Simulation summary

When AlN (Fm3̄m, cubic) (biaxially strained by -3% in the (001) plane, cell otherwise fixed) is calculated with HSE06@PBE, the computed Eg is 6.1 eV. In the lab, unstrained AlN (2H, P63mc) shows a band gap of 6.2 eV (300 K).
When Ir3VO8 (Cmmm) is calculated with PBE, the net spin moment is 0.1 μ_B/atom.
We ran CHGNet 0.3.0 (machine-learned potential) on TiGeSi (F222) and found that its cell volume per atom is 15 Å³/atom.
We ran PET-OMAD-S (machine-learned potential) on CuSe (Fm3̄m, cubic) (remark: doubtful: it includes the strain energy of another functional's geometry) and found that its structural energy difference relative to the P63/mmc form is 21.11 meV/atom.
We ran rigid-ion Morse (force field) on SnZn₂GeO₆ (R3, rhombohedral) (biaxially strained by +3% in the (101̄0) plane) and found that its cell volume per atom is 11 Å³/atom.
When FeLaCa₂O₆ (R3̄, rhombohedral) (biaxially strained by -1.2% in the (0001) plane) is calculated with PET-OMat-S (machine-learned potential), the strain energy is 3.240 meV/atom and the half-trace of the in-plane stress tensor (compression negative) is -3.207 GPa.
We ran LDA on CaSeO₄ (P6₂22, hexagonal) and found that its me* is 0.54 mₑ.
When ordered Ge₀.₁₂₅Si₀.₈₇₅ (Amm2, orthorhombic) is calculated with PET-OMat-S (machine-learned potential), the E_form is 0.0 eV atom⁻¹.
We ran PBE on AlZr₄N₃ (P6₃/mmc, hexagonal) (in the unit cell of Ti₄AlN₃) and found that its lowest optical phonon frequency at Γ (imaginary shown as negative) is 68.67 cm⁻¹.
We ran Stillinger-Weber (force field) on a sheet of WMoSe4 and found that its lowest optical phonon frequency at Γ (imaginary shown as negative) is 121.6 cm⁻¹.
When CrLiAsBr (P3m1, trigonal) is calculated with MACE-MPA-0 (machine-learned potential) (remark: without LO-TO splitting), the top zone-centre optical mode is 265 cm⁻¹.
We ran PBE on Ga2CO (P-6m2) and found that its E_form is -0.4 eV atom⁻¹.
When In₆PAs₅ (P3m1, trigonal) (biaxially strained by -1.2% in the (0001) plane) is calculated with r²SCAN, the strain energy is 3.218 meV/atom and the half-trace of the in-plane stress tensor (compression negative) is -1.569 GPa.
We ran WC on rock-salt SrTe (Fm3̄m, cubic) (biaxially strained by +1.5% in the (001) plane) (remark: doubtful) and found that its me* is 0.35 mₑ.
We ran PBE+D3(BJ) on ordered In₀.₅Ga₀.₅Se (P3̄m1, trigonal) (biaxially strained by +2.4% in the (0001) plane) and found that its out-of-plane strain ε⊥ for the (0001) orientation is -1.598 %.
We ran PBE0 on FeBi₂ScO₆ (R3, rhombohedral) and found that its maximum local spin moment is 4.197 Bohr magnetons.
We ran r²SCAN on SnO₂ (P6₂22, hexagonal) and found that its lowest optical phonon frequency at Γ (imaginary shown as negative) is -90.81 cm⁻¹ and its orientationally averaged electronic relative permittivity εr,∞ is 2.767. In experiments on SnO2 (rutile, P42/mnm), the electronic permittivity is 3.9.
We ran rSCAN on CrHfSb₂ (P3̄m1, trigonal) and found that its net spin moment is 0.0 μ_B/atom.
When Ta2GaAl (Pmmm) (-1.5% biaxial strain in the (001) plane) is calculated with PBEsol, the electronic density of states near the Fermi level (within about 0.2 eV) is 0.390 states/eV per atom, the mean Fermi velocity ⟨vF⟩ is 5.739 10⁵ m/s, the strain energy is 9.383 meV/atom and the half-trace of the in-plane stress tensor (compression negative) is -6.086 GPa.
We ran PBEsol on Ti₂SrBaO₆ (Pmm2, orthorhombic) (biaxially strained by -0.5% in the (100) plane) (remark: doubtful: the cells may differ in a second way, such as a distortion that only some of them made, so their differences needn't come from the stated change) and found that its unit cell dimension a is 3.969 angstrom, its ρ is 5.628 g/cm³, its average nearest-neighbour interatomic distance is 2.064 angstrom, its shortest O–neighbor distance in the first coordination shell is 1.879 angstrom, its longest O bond length in the first coordination shell is 2.094 angstrom and its out-of-plane strain ε⊥ for the (100) orientation is 0.925 %.
When Nb2O5 (Pmm2) is calculated with HSE06@PBE, the computed Eg is 3.3 eV. As measured, Nb2O5 (phase not stated) has a band gap of 3.4 eV (n-type).
We ran PBEsol on AlGaPN (Pmm2, orthorhombic) and found that its θD from elastic constants is 544.6 K.
We ran PBE on BiMgLaSb (P4/nmm, tetragonal) and found that its cell volume per atom is 29 Å³/atom.
We ran r²SCAN on W₂CuLi₂O₈ (P1̄, triclinic) and found that its net spin moment is 0.1 μ_B/atom.
When Hf₂CN (R3̄m, rhombohedral) (biaxially strained by -2% in the (0001) plane) is calculated with PET-MAD-S 1.6 (machine-learned potential), the strain energy is 14.34 meV/atom and the half-trace of the in-plane stress tensor (compression negative) is -9.827 GPa.
When Pb3P2As4I4 (P3m1) is calculated with PET-OMAD-S (machine-learned potential), the cell volume per atom is 34 Å³/atom.
When B2 TiCo (Pm-3m) is calculated with AM05 (remark: doubtful), the cell volume per atom is 13 Å³/atom.
When SnGe₂SiO₈ (Cmm2, orthorhombic) is calculated with PBEsol, the me* is 0.25 mₑ.
We ran PBE on ordered Ge₀.₂₅Si₀.₇₅O₂ (C2, monoclinic) and found that its cell volume per atom is 15 Å³/atom.
When InTe (I4/mcm, tetragonal) is calculated with LDA, the cell volume per atom is 30 Å³/atom. As measured, InTe (Fm-3m) has a volume of 29.22 Å³/atom (diffraction).
We ran PBEsol on In3Al3P2Sb4 (P3m1) (at 0.5 GPa) and found that its cell volume per atom is 29 Å³/atom.
We ran MACE-MPA-0 (machine-learned potential) on Ag6InSn (P4/mmm) (-3% biaxial strain in the (001) plane) and found that its strain energy is 7.066 meV/atom and its half-trace of the in-plane stress tensor (compression negative) is -2.177 GPa.